Formula & Symmetry & Theory & Result & experiment \\
\hline
chiolite (Na$_{5}$Al$_{3}$F$_{14}$) & - & GGA-PBEsol & cell length a 7.019 angstrom; lattice constant c 10.433 angstrom & a = 7.019, c = 10.41 Å (chiolite) \\
Bi12GeO20 & I23 & LDA & cell length a 9.991 angstrom & a = 10.146 Å (cubic, 298 K) \\
B1 RbCl & - & r²SCAN & cell length a 6.615 angstrom & a = 6.58 Å \\
BaGd$_{2}$CuO$_{5}$ & Pnma, no. 62 & GGA-PBEsol & cell length a 12.187 angstrom; b lattice parameter 5.676 angstrom; lattice constant c 7.177 angstrom & a = 12.321, b = 5.724, c = 7.226 Å (diffraction, on the paper's own axes) \\
CsErZnTe3 & Cmcm & r²SCAN+D3 & cell length a 4.355 angstrom; b lattice parameter 16.809 angstrom; lattice constant c 11.544 angstrom & a = 4.36, b = 16.706, c = 11.534 Å (153 K, diffraction, on the paper's own axes) \\
B2 PdAl & Pm-3m & r²SCAN & cell length a 3.059 angstrom & a = 3.036 Å (CsCl type, high-temperature phase) \\
tetragonal EuVO$_{4}$ & I4$_{1}$/amd, no. 141 & r²SCANh & cell length a 7.227 angstrom; lattice constant c 6.346 angstrom & a = 7.19, c = 6.33 Å (ZrSiO4 type) \\
rock-salt RbH & - & revPBE+D3 & cell length a 5.990 angstrom & a = 6.037 Å (X-ray diffraction) \\
hcp Tc & P6$_{3}$/mmc, no. 194 & HSE06+D3 & cell length a 2.692 angstrom; lattice constant c 4.305 angstrom & a = 2.738, c = 4.394 Å (hcp, A3, 293 K) \\
CsCl-type ScAg & - & HSEsol & cell length a 3.395 angstrom & a = 3.412 Å (CsCl type, 298 K) \\
Na$_{2}$MoO$_{4}$ & Fd$\bar{3}$m, no. 227 & r²SCAN & cell length a 9.049 angstrom & a = 9.109 Å (298 K, time-of-flight neutron powder diffraction) \\
AlN & F-43m & r²SCAN+D3 & cell length a 4.356 angstrom & a = 4.38 Å (zincblende) \\
SbAs & R3m & optB88-vdW & cell length a 4.104 angstrom; lattice constant c 11.152 angstrom & a = 4.066, c = 10.889 Å (single crystal, 295 K, single-crystal X-ray diffraction) \\
Rb$_{2}$CuVS$_{4}$ & Fddd, no. 70 & PBE0 & cell length a 5.458 angstrom; b lattice parameter 13.567 angstrom; lattice constant c 23.777 angstrom & a = 5.448, b = 13.31, c = 23.431 Å (X-ray diffraction, on the paper's own axes) \\
Li$_{2}$PbGeS$_{4}$ & I$\bar{4}$2m, no. 121 & vdW-DF3-opt2 & cell length a 6.512 angstrom; lattice constant c 7.804 angstrom & a = 6.522, c = 7.76 Å \\
CaCl2-type CaBr$_{2}$ & Pnnm, no. 58 & GGA-PBE & cell length a 6.716 angstrom; b lattice parameter 6.964 angstrom; lattice constant c 4.386 angstrom & a = 6.584, b = 6.871, c = 4.342 Å (diffraction, on the paper's own axes) \\
LiSrAlF$_{6}$ & P$\bar{3}$1c, no. 163 & SCAN & cell length a 5.041 angstrom; lattice constant c 10.231 angstrom & a = 5.084, c = 10.21 Å (LiCaAlF6 type) \\
KZn₄(BO₃)₃ & P2/c & rev-vdW-DF2 & cell length a 6.902 angstrom; b lattice parameter 5.019 angstrom; lattice constant c 12.514 angstrom; lattice angle β 92.54 deg & - \\
B2 HfRh & - & OFR2 & cell length a 3.235 angstrom & a = 3.227 Å (experimental value quoted from Pearson's Handbook) \\
B1 LuN & - & GGA-PBE & cell length a 4.762 angstrom & a = 4.76 Å (NaCl type) \\
A15 Cr$_{3}$Ga & - & BEEF-vdW & cell length a 4.604 angstrom & a = 4.645 Å (Cr3Si type) \\
CaTa$_{4}$O$_{11}$ & P6$_{3}$22, no. 182 & RPBE & cell length a 6.325 angstrom; lattice constant c 12.416 angstrom & a = 6.23, c = 12.22 Å (calciotantite) \\
ErBiW$_{2}$O$_{9}$ & Pnma, no. 62 & RPBE & cell length a 32.643 angstrom; b lattice parameter 5.743 angstrom; lattice constant c 4.030 angstrom & a = 32.112, b = 5.64, c = 3.958 Å (293 K, diffraction, on the paper's own axes) \\
PdSn2 & I41/acd & vdW-DF3-opt2 & cell length a 6.546 angstrom; lattice constant c 24.666 angstrom & a = 6.492, c = 24.363 Å (tetragonal, powder XRD) \\
CeRh$_{3}$ & Pm$\bar{3}$m, no. 221 & RPBE & cell length a 4.089 angstrom & a = 4.023 Å (Cu3Au type) \\
K$_{2}$CrO$_{4}$ & Pnma, no. 62 & PBE0 & cell length a 7.680 angstrom; b lattice parameter 5.975 angstrom; lattice constant c 10.467 angstrom & a = 7.663, b = 5.922, c = 10.388 Å (diffraction, on the paper's own axes) \\
sillenite-type Bi$_{12}$SiO$_{20}$ & - & r²SCAN & cell length a 10.151 angstrom & a = 10.104 Å (cubic, 296 K) \\
rock-salt YSb & Fm-3m & r²SCAN+rVV10 & cell length a 6.184 angstrom & a = 6.165 Å (NaCl type) \\
cubic perovskite BaTiO$_{3}$ & - & r²SCANh & cell length a 3.982 angstrom & a = 4.012 Å (cubic perovskite, above 200 C) \\
Rb$_{2}$AgVS$_{4}$ & Fddd, no. 70 & GGA-PBEsol & cell length a 5.702 angstrom; b lattice parameter 13.319 angstrom; lattice constant c 22.988 angstrom & a = 5.82, b = 13.359, c = 23.184 Å (diffraction, on the paper's own axes) \\
TiOBr & Pmmn & rev-vdW-DF2 & cell length a 3.363 angstrom; b lattice parameter 4.020 angstrom; lattice constant c 7.965 angstrom & a = 3.487, b = 3.787, c = 8.529 Å (diffraction, on the paper's own axes) \\
SrHI$_{3}$O$_{9}$ & P2$_{1}$/c, no. 14 & GGA-PBE & cell length a 7.222 angstrom; b lattice parameter 16.572 angstrom; lattice constant c 7.536 angstrom; lattice angle β 92.29 deg & - \\